Relaxed structures from a DFT study of interstitial Cu in MoS2 (P63/mmc)

They can include metastable forms and reference structures, such as a clean host or a free molecule. Learned potentials proposed many of the starting structures, and made any amorphous part.

A periodic cell (CuMo18S36, charge -1), relaxed in r2SCAN+rVV10 with forces of up to 0.14 eV/Å left:
55
Lattice="9.5196 0 0 4.7598 8.2442 0 0 0 12.4361" pbc="T T T"
Cu 3.156 1.784 0.448
S 1.515 0.871 1.611
S 4.823 0.882 1.615
S 7.929 0.927 1.624
S 3.174 3.741 1.575
S 6.369 3.672 1.607
S 9.509 3.662 1.616
S 4.754 6.405 1.628
S 7.924 6.413 1.602
S 11.114 6.403 1.631
Mo 9.502 1.839 3.188
Mo 3.172 1.877 3.168
Mo 6.355 1.858 3.186
Mo 4.771 4.561 3.175
Mo 7.932 4.605 3.173
Mo 11.103 4.561 3.179
Mo 6.347 7.297 3.186
Mo 9.499 7.298 3.181
Mo 12.685 7.335 3.179
S 1.611 0.922 4.723
S 4.747 0.923 4.719
S 7.927 0.921 4.743
S 3.182 3.666 4.734
S 6.373 3.677 4.742
S 9.509 3.67 4.741
S 4.754 6.4 4.738
S 7.933 6.416 4.746
S 11.113 6.401 4.732
S 3.155 1.817 7.681
S 6.366 1.837 7.707
S 9.505 1.838 7.708
S 4.756 4.587 7.707
S 7.93 4.582 7.721
S 11.108 4.586 7.706
S 6.346 7.315 7.705
S 9.516 7.326 7.707
S 12.692 7.324 7.719
Mo 4.761 0.929 9.246
Mo 3.175 3.65 9.241
Mo 1.581 0.904 9.255
Mo 7.942 0.903 9.273
Mo 6.349 3.67 9.272
Mo 9.527 3.675 9.27
Mo 4.763 6.423 9.274
Mo 7.936 6.415 9.273
Mo 11.116 6.42 9.27
S 3.171 1.827 10.764
S 6.353 1.831 10.824
S 9.517 1.833 10.825
S 4.754 4.579 10.826
S 7.932 4.58 10.829
S 11.12 4.58 10.821
S 6.353 7.327 10.832
S 9.515 7.345 10.821
S 12.693 7.327 10.834

A periodic cell (CuMo18S36, atomic moments summing to 0.8 μB), relaxed in r2SCAN+rVV10 with forces of up to 0.14 eV/Å left:
55
Lattice="9.5196 0 0 4.7598 8.2442 0 0 0 12.4361" pbc="T T T"
Cu 9.512 0.012 0.046
S 1.577 0.909 1.64
S 4.768 0.922 1.64
S 7.957 0.908 1.641
S 3.184 3.667 1.641
S 6.347 3.666 1.644
S 9.524 3.666 1.645
S 4.764 6.443 1.634
S 7.936 6.414 1.646
S 11.111 6.415 1.648
Mo 3.183 1.834 3.199
Mo 6.343 1.831 3.203
Mo 9.521 1.834 3.208
Mo 4.759 4.58 3.204
Mo 7.931 4.575 3.196
Mo 11.111 4.572 3.195
Mo 6.35 7.327 3.208
Mo 9.516 7.333 3.197
Mo 12.691 7.327 3.209
S 1.598 0.923 4.755
S 4.766 0.921 4.753
S 7.936 0.922 4.758
S 3.185 3.666 4.753
S 6.345 3.665 4.752
S 9.525 3.672 4.752
S 4.766 6.414 4.758
S 7.943 6.41 4.753
S 11.103 6.408 4.752
S 3.181 1.838 7.774
S 6.34 1.837 7.772
S 9.518 1.833 7.769
S 4.759 4.575 7.774
S 7.938 4.582 7.775
S 11.099 4.581 7.773
S 6.348 7.325 7.768
S 9.518 7.325 7.774
S 12.687 7.324 7.771
Mo 1.593 0.919 9.318
Mo 4.768 0.913 9.33
Mo 7.934 0.92 9.318
Mo 3.173 3.675 9.331
Mo 6.353 3.671 9.33
Mo 9.525 3.667 9.322
Mo 4.763 6.412 9.318
Mo 7.941 6.416 9.323
Mo 11.101 6.413 9.327
S 3.174 1.832 10.879
S 6.348 1.832 10.88
S 9.521 1.804 10.891
S 4.76 4.58 10.882
S 7.936 4.581 10.883
S 11.1 4.579 10.886
S 6.327 7.339 10.887
S 9.516 7.325 10.887
S 12.708 7.337 10.886
